{"compound": "CdZn2S3", "space_group": "Cmc21", "method": "HSE06", "volume per atom [A^3/atom]": 21.6}
{"compound": "Th3TeO8", "space_group": "Cm", "method": "r²SCAN+rVV10", "volume per atom [A^3/atom]": 14.3}
{"compound": "rhombohedral LiZnVO₄", "space_group": "No. 146", "method": "r2SCAN", "volume per atom [A^3/atom]": 12.9}
{"compound": "triclinic Cs₈K₄La₄H₃F₂₁", "space_group": "No. 2", "method": "r2SCAN", "volume per atom [A^3/atom]": 22.9}
{"compound": "orthorhombic RbNbW₂O₉", "space_group": "No. 35", "method": "r2SCAN", "volume per atom [A^3/atom]": 14.4}
{"compound": "Na2LiYIn2S6", "space_group": "C2/m", "method": "r2SCAN", "volume per atom [A^3/atom]": 20.9}
{"compound": "Ba2CrS4", "space_group": "Pnma", "method": "r2SCAN", "volume per atom [A^3/atom]": 26.7}
{"compound": "CuGaGeSiP4", "space_group": "Pc", "method": "SCAN", "volume per atom [A^3/atom]": 18.8}
{"compound": "tetragonal CsSrRu₂Rh₂As₄", "space_group": "No. 115", "method": "r2SCAN", "volume per atom [A^3/atom]": 22.2}
{"compound": "tetragonal Ni₄Zn₂AlGe", "space_group": "No. 123", "method": "r2SCAN", "volume per atom [A^3/atom]": 11.7}
{"compound": "orthorhombic Ti₁₂Si₁₇As₇", "space_group": "No. 38", "method": "r2SCAN", "volume per atom [A^3/atom]": 15.0}
{"compound": "Mn3Co8Si5", "space_group": "Pm-3m", "method": "r2SCAN", "volume per atom [A^3/atom]": 10.8}
{"compound": "monoclinic TiVSb₄", "space_group": "No. 10", "method": "r2SCAN", "volume per atom [A^3/atom]": 24.6}
{"compound": "cubic Y₂HgS₄", "space_group": "No. 227", "method": "r2SCAN", "volume per atom [A^3/atom]": 25.6}
{"compound": "OsW4Te11O48", "space_group": "P-1", "method": "r²SCANh", "volume per atom [A^3/atom]": 11.7}
{"compound": "monoclinic RhSiAsP", "space_group": "No. 4", "method": "r2SCAN", "volume per atom [A^3/atom]": 16.8}
{"compound": "orthorhombic Rh₂Au₂Hg₂Cd₃", "space_group": "No. 65", "method": "r2SCAN", "volume per atom [A^3/atom]": 18.4}
{"compound": "orthorhombic W₂NiOsB₂", "space_group": "No. 31", "method": "r2SCAN", "volume per atom [A^3/atom]": 11.1}
{"compound": "tetragonal CsIr₂Sb₂", "space_group": "No. 139", "method": "r²SCAN+rVV10", "volume per atom [A^3/atom]": 27.4}
{"compound": "K2MoO3(SO4)", "space_group": "Cc", "method": "r2SCAN", "volume per atom [A^3/atom]": 16.4}
{"compound": "orthorhombic ScMg₂Ni", "space_group": "No. 47", "method": "r2SCAN", "volume per atom [A^3/atom]": 19.5}
{"compound": "rhombohedral Ag₂Hg₄Ni₃F₃₀", "space_group": "No. 148", "method": "r²SCAN+rVV10", "volume per atom [A^3/atom]": 12.7}
{"compound": "MgTa2O6", "space_group": "P42/mnm", "method": "HSE06", "volume per atom [A^3/atom]": 11.4, "experiment": "volume = 11.38 Å³/atom (diffraction)"}
{"compound": "triclinic KSn₃₀TcSe₃₂", "space_group": "No. 1", "method": "r²SCAN+rVV10", "volume per atom [A^3/atom]": 27.1}